Simulation summary

compound & symmetry & system & theory & theoretical minimum direct band gap [eV] & measured \\
\hline
Na$_{3}$Sn$_{2}$ClF$_{6}$ & R$\bar{3}$c, No. 167 & structure relaxed at the r²SCAN level & G0W0 from PBE & 5.65 & - \\
Pb2NbO2(SeO3)2Cl & P21 & on the r2SCAN structure & HSE06 hybrid DFT & 3.75 & - \\
monticellite (calcium magnesium orthosilicate) & - & - & DFT-LDA & 4.83 & - \\
wolframite nickel tungstate & - & at the r2SCAN+U geometry & G0W0 from r²SCAN & 3.56 & NiWO4 (P2/c): smallest direct gap = 3.0 eV (nanostructure, UV-Vis-NIR absorbance) \\